Simulation summary

DFT (PBEsol) predicts that TaGeSe2 (No. 187) (remark: without LO-TO splitting) has a highest-frequency Γ mode without LO–TO splitting of 286 cm⁻¹. SevenNet-l3i5 (machine-learned potential) gives CoBi2O6 (No. 162) ([0001] axis strained uniaxially by +0.8%) (remark: without LO-TO splitting) a highest-frequency Γ mode without LO–TO splitting of 493 cm⁻¹. DFT-LDA predicts that ScTeBr (No. 12) (remark: without LO-TO splitting) has a highest-frequency Γ mode without LO–TO splitting of 297 cm⁻¹. r2SCAN meta-GGA gives InGeGaTe3 (I4mm) (remark: without LO-TO splitting) a highest-frequency Γ mode without LO–TO splitting of 158 cm⁻¹. optPBE-vdW gives dinickel germanide (No. 194) (remark: without LO-TO splitting) a highest-frequency Γ mode without LO–TO splitting of 277 cm⁻¹. DFT (PBEsol) predicts that ZrZnGa2 (No. 123) (under an applied pressure of 1.5 GPa) (remark: without LO-TO splitting) has a highest-frequency Γ mode without LO–TO splitting of 249 cm⁻¹. DFT (PBEsol) predicts that Zr2AgAl (No. 123) (remark: without LO-TO splitting) has a highest-frequency Γ mode without LO–TO splitting of 301 cm⁻¹. DFT (PBEsol) predicts that Pb2AlTaO6 (Fm-3m) (-3% biaxial strain in the (001) plane) (remark: without LO-TO splitting) has a highest-frequency Γ mode without LO–TO splitting of 891 cm⁻¹. PET-OMAD-S (machine-learned potential) predicts that HgZn3S3Se (No. 156) (remark: without LO-TO splitting) has a highest-frequency Γ mode without LO–TO splitting of 331 cm⁻¹. DFT (PBEsol) gives Mn5Pd (No. 123) (remark: doubtful; without LO-TO splitting) a highest-frequency Γ mode without LO–TO splitting of 280 cm⁻¹. r2SCAN meta-GGA predicts that Cu2Au2Ag (No. 15) ((001) in-plane biaxial strain of +0.75%) (remark: without LO-TO splitting) has a highest-frequency Γ mode without LO–TO splitting of 204 cm⁻¹. PET-OMat-S (machine-learned potential) gives SiGe (No. 166) ((11-20) in-plane biaxial strain of +3%) (remark: without LO-TO splitting) a highest-frequency Γ mode without LO–TO splitting of 460 cm⁻¹. In the lab, Si0.5Ge0.5 (diamond-type random alloy, Fd-3m) shows a highest zone-centre phonon of 490 cm⁻¹ (film, 300 K, Raman scattering). r2SCAN meta-GGA gives Ag2Al2Se3Te (No. 5) (-3% equibiaxial strain in (001), other strain components zero) (remark: without LO-TO splitting) a highest-frequency Γ mode without LO–TO splitting of 382 cm⁻¹. r2SCAN meta-GGA gives Ga2AlN3 (I-4m2) (+0.8% uniaxial strain along [110]) (remark: without LO-TO splitting) a highest-frequency Γ mode without LO–TO splitting of 751 cm⁻¹. HISS gives MgCu2SiSeTe3 (Cm) (+1.5% biaxial strain in the (001) plane) (remark: without LO-TO splitting) a highest-frequency Γ mode without LO–TO splitting of 396 cm⁻¹. PET-OMat-S (machine-learned potential) gives CrFeCoPb (F-43m) (remark: without LO-TO splitting) a highest-frequency Γ mode without LO–TO splitting of 214 cm⁻¹. DFT (PBEsol) gives germanium oxide (No. 141) (remark: without LO-TO splitting) a highest-frequency Γ mode without LO–TO splitting of 796 cm⁻¹. Experimentally, GeO2 (rutile-type, P42/mnm) has a highest zone-centre phonon of 873 cm⁻¹ (300 K, micro-Raman spectroscopy). DFT (PBEsol) predicts that Pd4InGaAl4 (C2/m) (-3% uniaxial strain along [001]) (remark: without LO-TO splitting) has a highest-frequency Γ mode without LO–TO splitting of 337 cm⁻¹. DFT (PBEsol) predicts that Mg2AlNO2 (No. 36) (remark: without LO-TO splitting) has a highest-frequency Γ mode without LO–TO splitting of 763 cm⁻¹. SevenNet-l3i5+D3(BJ) (machine-learned potential) predicts that BaGeAs2O8 (No. 12) ((001) in-plane biaxial strain of +0.5%) (remark: without LO-TO splitting) has a highest-frequency Γ mode without LO–TO splitting of 880 cm⁻¹. DFT (PBEsol) predicts that WZnAl2 (No. 119) (under an applied pressure of 10 GPa) (remark: without LO-TO splitting) has a highest-frequency Γ mode without LO–TO splitting of 395 cm⁻¹. DFT (PBEsol) gives Mg6LaZr (P4/mmm) (remark: without LO-TO splitting) a highest-frequency Γ mode without LO–TO splitting of 264 cm⁻¹. PET-OMat-S (machine-learned potential) predicts that CrFe2Pd2 (No. 139) (under an applied pressure of 4.5 GPa) (remark: without LO-TO splitting) has a highest-frequency Γ mode without LO–TO splitting of 261 cm⁻¹. HSE06 hybrid DFT predicts that CdZn4Se5 (No. 119) (remark: without LO-TO splitting) has a highest-frequency Γ mode without LO–TO splitting of 237 cm⁻¹.